DFT results

[DFT-PBEsol] VCr2O6 (space group P4_2/mnm): unit-cell parameter a = 4.457 Å, cell parameter along the c axis = 8.562 Å, crystallographic density Dx = 4.900 g/cm^3, mean nearest-neighbour (NN) spacing = 1.881 Å
[DFT-PBE] face-centered cubic Zr: mean atomic volume = 23.2 A^3/atom; vs experiment: Zr (Im-3m): volume = 23.72 Å³/atom (diffraction)